First-principles data

formula & symmetry & system & theory & remark & V/N [A^3/atom] & experiment \\
\hline
VAlO3 & R3c & no spin & DFT-LDA & - & 8.9 & - \\
TaSi$_3$C$_2$Ge$_2$ & Pm & - & r²SCAN & - & 15.6 & - \\
TiSi$_3$C$_4$ & R3m & - & RPBE & - & 11.4 & - \\
delafossite CuInO$_2$ & - & -2% uniaxial deformation along [0001] & GGA-PBE & - & 14.2 & unstrained CuInO2 (R-3m): volume = 13.60 Å³/atom (diffraction) \\
ZrPdS$_4$ & P2/m & - & DFT-LDA & - & 18.6 & - \\
Pt$_3$Cu & Pmmm & -1.2% uniaxial deformation along [001] & MACE-MPA-0 (machine-learned potential) & - & 14.8 & - \\
Li$_4$Au$_3$Cu$_3$Ge$_2$ & Cm & under biaxial strain of +2.4% in the (010) plane & GGA-PBE & - & 17.3 & - \\
CdSnO$_3$ & C2/m & under biaxial strain of +2% in the (010) plane & SevenNet-l3i5 (machine-learned potential) & - & 14.9 & - \\
Sn2SiC & Cm & - & GGA-PBEsol & - & 21.3 & - \\
TiTaNbIr$_9$ & P4mm & - & MACE-MPA-0 (machine-learned potential) & - & 15.0 & - \\
Na$_2$MnO$_3$ & C2/m & - & GGA-PBEsol & not the ground state & 10.3 & - \\
CdZn$_5$S$_5$Se & P3m1 & under biaxial strain of +1% in the (11$\bar{2}$0) plane & MACE-MPA-0 (machine-learned potential) & - & 22.0 & - \\
ordered AlP$_{0.5}$As$_{0.5}$ & R3m & under biaxial strain of +1.2% in the (0001) plane & GFN1-xTB (tight binding) & - & 21.8 & - \\
CuAu-ordered AgInSe2 & P-4m2 & - & optB88-vdW & - & 29.2 & AgInSe2 (I-42d): volume = 27.00 Å³/atom (diffraction) \\
AlW$_3$ & R$\bar{3}$m & - & GGA-PBE & - & 15.8 & - \\
ordered AuIn$_{1.5}$Al$_{0.5}$ & Cmmm & - & GGA-PBEsol & - & 21.9 & - \\